With DFT (PBE), we obtain for BaNiAuAl2 in P4/nmm a magnetic moment per atom of 0.0 μB per atom.

With HSE03, we obtain for ZrOSe in F-43m a calculated band-gap energy of 1.8 eV.

With DFT-LDA, we obtain for a free-standing 2D crystal of MoSSe (-0.8% in-plane uniaxial strain perpendicular to the shortest lattice vector) a calculated minimum direct energy gap of 1.794 eV.

With DFT (PBE), we obtain for a sheet of WSeTe (+6% uniaxial strain along a shortest lattice vector, other dimensions held) a calculated band-gap energy of 0.0 eV.

With DFT (PBE), we obtain for LiGaTe2 in R-3m a volume per atom of 25 Å3/atom.

With rev-vdW-DF2, we obtain for ordered Sn0.3Ge0.7 in Cm (remark: doubtful: it includes the strain energy of another functional's geometry) a formation energy per atom of 0.0 eV/atom.

With DFT (PBEsol), we obtain for Hf2SiC3 in Cm a formation energy per atom of 0.2 eV/atom.

Calculations on C36 Laves phase NbCo2 (uniaxially strained by +0.8% along [1-100]) with MACE-MPA-0 (machine-learned potential) yield a ΔE vs. the undeformed cell of 0.492 meV atom⁻¹ and a σ_uniaxial (tensile > 0) of 1.532 GPa.

With rev-vdW-DF2, we obtain for SnZnO2 in P4mm (at 6 gigapascals) a cell length a of 3.836 Å, a unit-cell edge length c of 3.932 Å, a mass per unit volume of 6.203 g/cm³ and a mean distance to the closest neighbouring atom of 2.058 Å.

With MACE-MPA-0 (machine-learned potential), we obtain for Fe2Co2PtNi in P4mm (under biaxial strain of -2.4% in the (001) plane) a ΔE vs. the undeformed cell of 4.484 meV atom⁻¹ and a direction-averaged in-plane stress σ_ip (positive for tension) of -2.242 GPa.

With DFT (PBE), we obtain for zinc silicon nitride (ZnSiN2) in R3m (under biaxial strain of +0.5% in the (0001) plane) a volume per atom of 11 Å3/atom.

With PBE0@PBE, we obtain for wurtzite gallium nitride (biaxially strained by +1.5% in the (0001) plane, cell otherwise fixed) a calculated minimum direct energy gap of 3.332 eV. Experimentally, unstrained GaN (wurtzite, P63mc) has a band gap of 3.4 eV (at Γ).

With LAK, we obtain for cubic perovskite cesium lead bromide (under biaxial strain of +0.75% in the (001) plane) a volume per atom of 43 Å3/atom. When unstrained CsPbBr3 (Pm-3m) is measured, the volume is 40.45 Å³/atom (diffraction).

With DFT (PBEsol), we obtain for NaPSeTe in P3m1 a volume per atom of 31 Å3/atom.

With AM05, we obtain for ordered NbMoGe1.5Si2.5 in Amm2 a volume per atom of 14 Å3/atom.

Calculations on ordered Sc0.5In0.5N in P4/mmm with DFT (PBE) yield a calculated minimum direct energy gap of 0.668 eV.

Calculations on TiSn2Se6 in R-3 (under biaxial strain of -0.5% in the (0001) plane) with PBE+D3(BJ) yield a volume per atom of 24 Å3/atom.

With EAM (force field), we obtain for NiCu3Al in R3m a volume per atom of 13 Å3/atom.

With DFT (PBEsol), we obtain for Ag2CuSn in Pmm2 a formation energy per atom of 0.0 eV/atom.

Calculations on VSnTe4 in P-3m1 with PBE+D3(BJ) yield a formation energy per atom of -0.1 eV/atom.

With WC, we obtain for ordered Sn0.5Ge0.5 in P6_3mc (remark: doubtful) a D(E) averaged from about 0.2 eV below to about 0.2 eV above E_F of 0.046 states/eV per atom.

With DFT (PBEsol), we obtain for CaZnAsI in Pmm2 a formation energy per atom of -0.7 eV/atom.

With DFT (PBEsol), we obtain for PtCu2Ti in F-43m a formation energy per atom of -0.4 eV/atom.

Calculations on α-tellurium dioxide in P4_12_12 (under biaxial strain of +1.5% in the (100) plane) with PET-OMAD-S (machine-learned potential) yield a ΔE vs. the undeformed cell of 1.809 meV atom⁻¹ and a direction-averaged in-plane stress σ_ip (positive for tension) of 1.204 GPa.